PbMoO4 (I41/a): calculated and measured properties

### Lattice thermal conductivity at 300 K
| source | value | notes |
|---|---|---|
| lab | 1.5 W/(m K) | thermal conductivity, 295 K, quoted from Pinnow et al. |
| Boltzmann equation in PET-MAD, on a structure that the potential relaxed and DFT didn't, by the Boltzmann equation in a learned potential | 1.34 W/(m K) | calculated |